With DFT (LDA), we obtain for ReS3Ta2Te3 [Cm] (remark: doubtful: it includes the strain energy of another functional's geometry) an energy of formation of -0.6 eV/atom.

Calculations on SbSc3Te2 [C2/m] (C2/m configuration) with PET-OMat-S (machine-learned potential) yield a bulk modulus of 60 GPa.

With DFT-PBEsol, we obtain for Al2LuPt2 [P4/nmm] a volume of 18 Å³/atom.

Calculations on AuCs2H5 [I4mm] (biaxially strained by -3% in the (001) plane) with DFT-HSE06 yield a calculated smallest direct gap of 2.246 eV, a hole mass (harmonic mean over directions) of 1.325 m_e, an energy relative to the unstrained cell of 2.406 meV/atom and a mean in-plane stress, positive in tension of -0.556 GPa.

With DFT-HSE06, we obtain for Ca2Sr2SiGe [P-4m2] (at 3 GPa) a change in volume of -7.335 %.

Calculations on Mn5Fe2Co3 [P4/mmm] (+2% biaxial strain in the (100) plane) with DFT-PBEsol yield a net moment of 1.8 μB/atom.

With PBEsol+DMFT, we obtain for CoLa2O12Sr2W2 [R-3m] a largest lasting moment of a d shell in the paramagnet of 2.802 μB and a largest instantaneous moment of a d shell of 2.845 μB.

Calculations on α-nitrogen (N) (under 0.5 GPa) with HSE12 (remark: doubtful: the result may owe much to the strain of another method's geometry) yield a calculated band gap of 10.1 eV. Experiment gives N2 (Pa-3) an optical gap of 8.5 eV (film, 6 K, VUV absorption).

With DFT (LDA), we obtain for Au4GeLi4 [I4/mmm] a volume of 15 Å³/atom.

With r²SCAN+D4, we obtain for Li4UO5 [I4/m] (remark: doubtful) a hole mass (harmonic mean over directions) of 4.128 m_e.

Calculations on Na2SrCdSb2 [P-4m2] with DFT-PBEsol yield a volume of 31 Å³/atom.

Calculations on C7H3F2N [P21/m] (under 1 GPa) with DFT (LDA) yield a mean electron mass of 2.11 m_e.

Calculations on tetragonal BaMoO4 (biaxially strained by +3% in the (001) plane) with PET-OMat-S (machine-learned potential) yield an energy relative to the unstrained cell of 8.195 meV/atom and a mean in-plane stress, positive in tension of 2.380 GPa.

Calculations on CoPd3 [R-3m] (under 10 GPa) with DFT-r2SCAN yield a net moment of 0.7 μB/atom. In the lab, CoPd3 (phase not stated) at ambient pressure shows a saturation moment per atom of 0.84 μB.

With TASK, we obtain for BrCN [Imm2] a mean electron mass of 0.96 m_e.

Calculations on Ag4Ca3In2 [C2/m] (uniaxial [100] strain of -2.4%) with DFT-r2SCAN yield a lattice constant a of 11.02 Å, a lattice constant b of 4.819 Å, a lattice constant c of 9.094 Å, a density of 5.902 g/cm³, a mean distance to the nearest neighbour of 2.913 Å and a shortest distance from Ca to its first shell of neighbours of 3.140 Å.